Calculated properties

Q: What does Stillinger-Weber (force field) give for zinc-blende ZnS (-2% strain applied along the [111] axis)?
A: The volume is 19.7 Å³/atom.
Experimentally, unstrained ZnS (F-43m) has a volume of 19.84 Å³/atom (diffraction).